Calculated properties

the cesium lead bismuth sulfide CsPbBiS3 [P21/m] was studied in r²SCAN+rVV10, where its volume equals 29 Å³ per atom.

the palladium indium germanide Pd5InGe [I4mm] was studied in DFT (r2SCAN), where its volume equals 16 Å³ per atom.

the zirconium rhodium nitride Zr5Rh3N [P63/mcm] was studied in DFT (r2SCAN), where its volume equals 17 Å³ per atom.

Within r²SCAN+rVV10, Nb2O5 [Cmm2] (no spin) is found to have a volume of 14 Å³ per atom. When Nb2O5 (C2/c) is measured, the volume is 11.91 Å³/atom (diffraction).

the holmium tantalum carbide HoTa4C5 [I4/m] was studied in DFT (r2SCAN), where its volume equals 12 Å³ per atom.

Within DFT (r2SCAN), Ta2AuBe2 intermetallic [P4/mbm] is found to have a volume of 14 Å³ per atom.

the strontium ytterbium sulfide Sr3YbS4 [Pm-3m] was studied in DFT (r2SCAN), where its volume equals 26 Å³ per atom.

Ra3BaPt2 [R3m] was studied in DFT (r2SCAN), where its volume equals 49 Å³ per atom.

Within DFT (r2SCAN), BaAu intermetallic [Fm-3m] is found to have a volume of 37 Å³ per atom. As measured, BaAu (Pnma) has a volume of 32.83 Å³/atom (diffraction).

Ba3NbSbAs2O [Pnma] was studied in r²SCAN+rVV10, where its volume equals 33 Å³ per atom.

Zr2NI2 [P-3m1] was studied in r²SCAN+rVV10, where its volume equals 22 Å³ per atom.

Within DFT (r2SCAN), the technetium ruthenium rhodium boride TcRu2RhB6 [P3m1] is found to have a volume of 9 Å³ per atom.